* CsMnScTe₃ in No. 63: r2SCAN linear response, Monte Carlo linear-response Néel temperature TN 132 K
* YW₂Ga₄ in No. 139: DFT (r2SCAN) calculated band-gap energy 0.00 eV
* Bi9I2 in P21/m: r2SCAN+rVV10 E_f -0.11 eV per atom
* HfMoO₄(TeO₃) in No. 11: r2SCAN+D4 average volume per atom 16.8 Å3/atom
* Cs3GaF6 in Fm-3m: r2SCAN+rVV10 magnetization M 0.00 Bohr magnetons per atom
* Mn₃FeSe₅ in No. 119: DFT (r2SCAN) average volume per atom 21.5 Å3/atom
* RbCdBr3 in Pnma: HSEsol E_f -1.39 eV per atom [measured: formation enthalpy = -727 kJ/mol (by solution calorimetry)]
* CaCoGe3 in I4mm: DFT (r2SCAN) calculated band-gap energy 0.00 eV
* MgIn2S2 in P-3m1: r2SCAN+rVV10 E_f -0.85 eV per atom
* CsAsF₆ in No. 166: DFT (r2SCAN) E_f -2.66 eV per atom
* Sr₃La₂W₂O₁₂ in No. 148: r2SCAN+rVV10 magnetization M 0.00 Bohr magnetons per atom
* CuTiCl₆ in No. 113: r2SCAN+U average volume per atom 29.6 Å3/atom
* YScS₃ in No. 62: DFT-PBE calculated density 3.57 g/cc, energy above the convex hull of competing phases 15 meV per atom, cohesive energy per atom 5.51 eV per atom [measured: YScS3 (orthorhombic, Pna21): density = 3.63 g/cm³ (single crystal, X-ray density)]
* LiMo2N3 in P63/mmc: DFT (r2SCAN) average volume per atom 9.6 Å3/atom
* Cu₂GaAlS₄ in No. 82: PBEsol, harmonic lowest zone-centre optic phonon wavenumber calculated with PBEsol (negative when imaginary) 82 cm-1, PBEsol maximum zone-center phonon frequency without the nonanalytic term 431 cm-1, lowest cell-doubling zone-boundary phonon frequency from PBEsol (imaginary frequencies given as negative) 65 cm-1, most negative phonon frequency (PBEsol, 0 if no imaginary modes) 0 cm-1, upper edge of the PBEsol phonon spectrum 458 cm-1, average phonon frequency (PBEsol) 235 cm-1
* CuZn₂GaSe₄ in No. 82: DFT (r2SCAN) average volume per atom 22.3 Å3/atom